DFT results

- NiAs-type LaI: MACE-MPA-0 (machine-learned potential) G$_H$ 29.88 GPa, E$_{VRH}$ 74.42 GPa, elastic stiffness coefficient c$_{11}$ 84.82 GPa, elastic stiffness coefficient c$_{12}$ 37.55 GPa, elastic stiffness coefficient c$_{13}$ 28.43 GPa, elastic stiffness coefficient c$_{33}$ 81.13 GPa
- LiAsCl$_6$ [R$\bar{3}$, rhombohedral]: PET-MAD-S 1.6+D3(BJ) (machine-learned potential) G$_H$ 13.66 GPa, E$_{VRH}$ 34.06 GPa, elastic stiffness coefficient c$_{11}$ 40.83 GPa, elastic stiffness coefficient c$_{12}$ 11.16 GPa, elastic stiffness coefficient c$_{13}$ 11.67 GPa, elastic stiffness coefficient c$_{33}$ 52.08 GPa
- zinc-blende BP [F-43m]: DFT-PBE G$_H$ 162.6 GPa, E$_{VRH}$ 365.5 GPa, elastic stiffness coefficient c$_{11}$ 340.0 GPa, elastic stiffness coefficient c$_{12}$ 73.07 GPa, elastic stiffness coefficient c$_{44}$ 185.7 GPa, isotropic Poisson ratio (VRH) 0.124; vs observed: shear modulus 136 GPa, Young's modulus 324 GPa, C11 315 GPa (293 K), C12 100 GPa (293 K), C44 160 GPa (293 K), Poisson's ratio 0.19
- ScAl$_2$N$_3$ [I$\bar{4}$m2, tetragonal]: PET-OMat-S (machine-learned potential) G$_H$ 77.20 GPa, E$_{VRH}$ 200.8 GPa, elastic stiffness coefficient c$_{11}$ 315.3 GPa, elastic stiffness coefficient c$_{12}$ 54.92 GPa, elastic stiffness coefficient c$_{13}$ 134.2 GPa, elastic stiffness coefficient c$_{33}$ 235.2 GPa
- B1 NaF, under an applied pressure of 6 GPa: DFT-PBEsol G$_H$ 39.69 GPa, E$_{VRH}$ 101.6 GPa, elastic stiffness coefficient c$_{11}$ 168.4 GPa, elastic stiffness coefficient c$_{12}$ 30.85 GPa, elastic stiffness coefficient c$_{44}$ 27.00 GPa; vs observed: NaF (Fm-3m) at ambient pressure: shear modulus 30.7 GPa, C11 97 GPa (295 K), C44 27.94 GPa (300 K); NaF (NaCl type, Fm-3m) at ambient pressure: C12 23.8 GPa (single crystal, 300 K); NaF (cubic, Fm-3m) at ambient pressure: Young's modulus 77 GPa (polycrystal, 293 K)
- zinc-blende CdS [F$\bar{4}$3m, cubic]: DFT-PBEsol G$_H$ 17.53 GPa, E$_{VRH}$ 47.94 GPa, energy relative to wurtzite 1.68 meV/atom, isotropic Poisson ratio (VRH) 0.367, longitudinal sound speed in the polycrystalline material 4.146 km s⁻¹; vs observed: CdS (P63mc): shear modulus 15 GPa; CdS (hexagonal, P63mc): Young's modulus 42 GPa (293 K, polycrystal average from single-crystal data), Poisson's ratio 0.38 (293 K, polycrystal average from single-crystal data); CdS (wurtzite, P63mc): longitudinal speed of sound 4.24 km/s
- stishovite (SiO$_2$) [P4$_2$/mnm, tetragonal]: PET-OMAD-S (machine-learned potential) G$_H$ 203.4 GPa, E$_{VRH}$ 491.7 GPa, elastic stiffness coefficient c$_{11}$ 401.4 GPa, elastic stiffness coefficient c$_{12}$ 190.8 GPa, elastic stiffness coefficient c$_{13}$ 179.9 GPa, elastic stiffness coefficient c$_{33}$ 687.0 GPa; vs observed: shear modulus 220 GPa (stishovite (rutile structure), 298 K, isotropic average), Young's modulus 536.2 GPa (single crystal, Hill average of measured single-crystal constants), C11 453 GPa (stishovite (rutile structure), 298 K), C12 211 GPa (stishovite (rutile structure), 298 K), C13 203 GPa (stishovite (rutile structure), 298 K), C33 776 GPa (stishovite (rutile structure), 298 K)
- bcc Nb, under an applied pressure of 4 GPa: PET-OMAD-S (machine-learned potential) G$_H$ 24.14 GPa, E$_{VRH}$ 68.99 GPa, elastic stiffness coefficient c$_{11}$ 213.4 GPa, elastic stiffness coefficient c$_{12}$ 134.8 GPa, elastic stiffness coefficient c$_{44}$ 17.23 GPa, isotropic Poisson ratio (VRH) 0.429; vs observed: Nb (Im-3m) at ambient pressure: Young's modulus 104 GPa (298 K, dynamic impact), C12 134 GPa (single crystal, 300 K); Nb (bcc, Im-3m) at ambient pressure: shear modulus 37.5 GPa, C11 247 GPa, C44 28.4 GPa, Poisson's ratio 0.397 (298 K)
- ScInAlN$_3$ [P3m1, trigonal]: PET-OMAD-S (machine-learned potential) G$_H$ 119.5 GPa, E$_{VRH}$ 301.2 GPa, elastic stiffness coefficient c$_{11}$ 388.1 GPa, elastic stiffness coefficient c$_{12}$ 135.9 GPa, elastic stiffness coefficient c$_{13}$ 101.8 GPa, elastic stiffness coefficient c$_{33}$ 429.7 GPa
- omega-phase Hf: PET-OMat-S (machine-learned potential) G$_H$ 51.94 GPa, E$_{VRH}$ 132.1 GPa, elastic stiffness coefficient c$_{11}$ 173.5 GPa, elastic stiffness coefficient c$_{12}$ 73.81 GPa, elastic stiffness coefficient c$_{13}$ 38.45 GPa, elastic stiffness coefficient c$_{33}$ 217.4 GPa; vs observed: Hf (P63/mmc): shear modulus 54.7 GPa (298 K, ultrasonic interferometry), Young's modulus 137.9 GPa (typical value, varies with source and treatment)
- chalcopyrite AgGaSe2 [I-42d]: PET-OMAD-S (machine-learned potential) G$_H$ 15.11 GPa, E$_{VRH}$ 41.64 GPa, elastic stiffness coefficient c$_{11}$ 73.34 GPa, elastic stiffness coefficient c$_{12}$ 52.81 GPa, elastic stiffness coefficient c$_{13}$ 48.84 GPa, elastic stiffness coefficient c$_{33}$ 65.51 GPa; vs observed: C11 80.1 GPa (inelastic neutron scattering), C12 51.6 GPa (inelastic neutron scattering), C13 52.6 GPa (inelastic neutron scattering), C33 70.7 GPa (inelastic neutron scattering)
- Sc$_2$AlN$_3$ [I4/mmm, tetragonal]: PET-OMAD-S (machine-learned potential) G$_H$ 166.0 GPa, E$_{VRH}$ 393.4 GPa, elastic stiffness coefficient c$_{11}$ 433.1 GPa, elastic stiffness coefficient c$_{12}$ 61.98 GPa, elastic stiffness coefficient c$_{13}$ 121.1 GPa, elastic stiffness coefficient c$_{33}$ 396.9 GPa